Calculated properties

[PBEsol] W (space group No. 229): volume = 15.7 Å³ per atom; vs experiment: volume = 15.85 Å³/atom (298 K, diffraction)